At the DFT (PBEsol) level, AgRu (space group Ama2) shows an average volume per atom of 15.1 A^3/atom.

According to DFT (PBE), BaBiLi (space group P-6m2) has a CBM effective mass of 0.07 m0.

According to DFT (PBEsol), CoCrO4Pt2 (space group P-1) (ε_biax = +0.8% in the (010) plane) has a cell length a of 2.851 angstrom, a lattice constant b of 4.864 angstrom, a c of 6.281 angstrom, a crystallographic density D_x of 11.17 g/cc, a ⟨d_NN⟩ of 1.938 angstrom and a minimum distance from Co to its nearest neighbors of 1.910 angstrom.

According to DFT (PBEsol), Na2Cu2SeTe (space group P4mm) has an E_form of -0.51 eV/atom.

At the GFN1-xTB (tight binding) level, N4PbSi2 (space group Cc) shows a K_0 of 145 GPa.

According to DFT (PBE), Fe3Ni2Pt (space group C2/m) has an E_form of -0.13 eV/atom.

At the HSE06@PBE level, alpha-cristobalite O2Si (8 GPa) shows a calculated direct band gap of 7.859 eV. In the lab, O2Si (P42/mnm) at ambient pressure shows an optical gap of 8.75 eV (single crystal, 290 K, optical absorption threshold).

According to PET-OMat-S (machine-learned potential), Co3Mn3Pt2 (space group P4mm) (remark: not the ground state) has an E_form of -0.09 eV/atom.

At the DFT (PBEsol) level, Cu3Au-type Ni3Pt shows a magnetic moment of 0.62 μB/atom. When it is measured, the saturation moment per atom is 0.38 μB (Cu3Au type (L1_2), ordered, annealed, ordered; extrapolated to 0 K).

According to PET-OMat-S (machine-learned potential), BaB6 (space group Pm-3m) (-1.5% biaxial strain in the (111) plane) (remark: without LO-TO splitting) has a highest optical phonon frequency at Γ of 1115 1/cm.

At the PET-MAD-S 1.6 (machine-learned potential) level, CSi (space group Imm2) shows an average volume per atom of 10.6 A^3/atom. Experimentally, CSi (24-layer polytype, R3m) has a volume of 10.37 Å³/atom (diffraction).

According to GLLB-SC, low kalsilite (AlKO4Si) has a CBM effective mass of 0.54 m0.

At the DFT (PBEsol) level, Ge2HfN4 (space group Cc) (ε_biax = +1.5% in the (100) plane) shows a calculated direct band gap of 1.493 eV.

According to PET-OMAD-S (machine-learned potential), Li2O (space group Pn-3m) (remark: doubtful: the cell is unstable against strain in DFT) has a K_0 of 51 GPa. In the lab, Li2O (antifluorite (alpha), Fm-3m) shows a bulk modulus of 75 GPa (powder XRD under pressure).

At the DFT (r2SCAN) level, wurtzite GaP shows an average volume per atom of 20.6 A^3/atom. Measurements on GaP (F-43m) find a volume of 20.24 Å³/atom (diffraction).

At the SevenNet-0 (machine-learned potential) level, HfO9Sr3Zr2 (space group P4/mmm) (remark: without LO-TO splitting) shows a highest optical phonon frequency at Γ of 783 1/cm.

According to DFT (LDA), MoO8V3 (space group Cm) has an average volume per atom of 11.0 A^3/atom.

At the PBE+U level, Ge2Na2Ni2O7 (space group Ama2) shows a cell length a of 14.14 angstrom, a lattice constant b of 9.514 angstrom and a c of 5.290 angstrom.

At the rev-vdW-DF2 level, 2H-WTe2 (space group P63/mmc) (remark: doubtful) shows a direction-averaged hole mass m_h (harmonic mean) of 0.479 m0.

According to DFT (LDA), ZnGeO3 (space group C2/m) (on the lattice of ZnSnO3) (remark: doubtful: the gap is so narrow that the bands may be crossed or inverted) has a calculated direct band gap of 0.157 eV.

At the DFT (PBEsol) level, Mg2O7Zn5 (space group Cm) (ε_biax = +1.2% in the (001) plane) shows an average volume per atom of 12.0 A^3/atom.

According to DFT (PBE), InAl3O6 (space group R3) (-1.5% biaxial strain in the (10-10) plane) has a CBM effective mass of 0.36 m0.

At the rev-vdW-DF2 level, Ge2SSe (space group P21/m) (-1.6% [100] uniaxial strain) shows a calculated E_g of 0.82 eV. As measured, unstrained Ge2SSe (alloy, Pnma) has a band gap of 1.28 eV (optical absorption).

At the GFN1-xTB (tight binding) level, Co3NiSi8 (space group Pm-3m) (+2% [110] uniaxial strain) shows an E_strain of 1.702 meV/atom and a uniaxial tensile stress (negative in compression) of 2.119 GPa.